DFT results

With r²SCAN, we obtain for Ba2GaNbO6 (space group Fm-3m) an atomic volume of 13.1 Å³ per atom.
In the lab, AgBiS2 (P-3m1) shows a volume of 22.79 Å³/atom (diffraction). With r²SCAN, we obtain for AgBiS2 (space group R-3m) an atomic volume of 22.2 Å³ per atom.
Experiment gives AgAlS2 (P3m1) a volume of 18.14 Å³/atom (diffraction). With r²SCAN, we obtain for AgAlS2 (space group Pna21) an atomic volume of 21.3 Å³ per atom.
With r2SCAN+U, we obtain for Mg2FeSbO6 (space group R3) an atomic volume of 10.6 Å³ per atom.
In the lab, Bi2ClNdO4 (P4/mmm) shows a volume of 17.16 Å³/atom (diffraction). With r²SCAN, we obtain for Bi2ClNdO4 (space group P4/mmm) an atomic volume of 17.5 Å³ per atom.
In the lab, AgCl (Fm-3m) shows a volume of 21.33 Å³/atom (diffraction). Calculations on rock-salt AgCl (space group Fm-3m) with r²SCAN yield an atomic volume of 21.3 Å³ per atom.
With r2SCAN+rVV10, we obtain for AgHg2InSe4 (space group Cm) an atomic volume of 28.1 Å³ per atom.
With r²SCAN, we obtain for S2Sn (space group Fd-3m) an atomic volume of 23.7 Å³ per atom.
Calculations on Ni(VO)2(PO4)2·4H2O (space group I4/m) with r2SCAN+U yield an atomic volume of 9.6 Å³ per atom.
With r²SCAN, we obtain for Ag3Cu2F7 (space group I4/mmm) an atomic volume of 13.0 Å³ per atom.
With r²SCAN, we obtain for CaMg2N4W (space group Pmn21) an atomic volume of 14.0 Å³ per atom.
With r2SCAN+U, we obtain for Ca6Co3O12Sc (space group C2) an atomic volume of 11.3 Å³ per atom.